Computed values

the Hubbard-I limit (on PBEsol, with multiplets scaled to measurement) run on EuMg2N2 (P-3m1, #164) finished: Hubbard-I f-ion valence = 2